Computed values

Measurements on TiO2 (rutile, P42/mnm) find an electron affinity of 3.9 eV (approximate). DFT-PBE gives titania (0 0 1) (Pnma) (4.5 Å thick film) an E_vac − E_CBM of 4.2 eV. When CuI (F-43m) is measured, the electron affinity is 3 eV. DFT-HSE06 gives an isolated sheet of copper iodide (P3m1) (1-layer) an E_vac − E_CBM of 2.2 eV. WC gives t-lanthanum niobate (0 0 1) (5.7 Å thick film) an E_vac − E_CBM of 2.6 eV. In experiments on ZnO (hexagonal, P63mc), the electron affinity is 4.57 eV. DFT-PBEsol predicts that zinc(II) oxide (1 1 0) (P42/mnm) (13.7 Å thick film) has an E_vac − E_CBM of 5.0 eV. AM05 gives monoclinic sodium hydroxide (0 1 0) (P21/m) (10.1 Å thick film) an E_vac − E_CBM of 0.8 eV. RPBE gives chalcopyrite copper indium telluride (1 1 0) (6.6 Å thick film) (remark: doubtful: this method may have relaxed the cell to another structure than the given one) an E_vac − E_CBM of 4.0 eV. When SiO2 (amorphous) is measured, the electron affinity is 0.9 eV (300 K, approximate). DFT-r2SCAN gives a (0 0 1)-oriented surface of stishovite (silicon dioxide) (P42/mnm) (4.0 Å thick film) an E_vac − E_CBM of 4.4 eV. DFT-PBE gives a neutral selenium-site vacancy in a sheet of ordered GaTe0.5Se0.5 (36-atom host supercell) (remark: doubtful) an E_vac − E_CBM of 4.4 eV. DFT-HSE06 predicts that a (0 1 0)-oriented surface of scandium indium aluminum nitride (Sc3InAlN5) (Imm2) (6.7 Å thick film) has an E_vac − E_CBM of 2.5 eV. DFT-r2SCAN predicts that Ga2SbBi (11-20) (R3m) (6.7 Å thick film) has an E_vac − E_CBM of 4.4 eV. DFT-PBE predicts that ordered Mg0.5Zn0.5O (11-20) (P3m1) (4.9 Å thick film) has an E_vac − E_CBM of 3.4 eV. DFT-PBEsol gives a (0 1 0)-oriented surface of indium gallium arsenide (In2GaAs3) (Cc) (12.6 Å thick film) an E_vac − E_CBM of 4.2 eV. WC predicts that ordered Hf0.5Ti0.5O2 (1 0 0) (Pmma) (3.9 Å thick film) has an E_vac − E_CBM of 4.5 eV. Experimentally, InN (P63mc) has an electron affinity of 5.8 eV (approximate value). DFT-PBE gives the (10-10) surface of wurtzite InN (P63mc) (9.3 Å film) an E_vac − E_CBM of 4.8 eV. In experiments on GeTe (R3m), the electron affinity is 4.2 eV (2e+20 carriers per cm³, from Al-Al2O3-GeTe junction, tunnelling). PW91 gives alpha-germanium monotelluride (11-20) (4.2 Å thick film) an E_vac − E_CBM of 4.1 eV. Experiment gives InSe (layered, R3m) an electron affinity of 4.45 eV (few layers). DFT-r2SCAN predicts that an isolated sheet of gamma-indium monoselenide (R3m) (number of layers: 2) has an E_vac − E_CBM of 4.4 eV.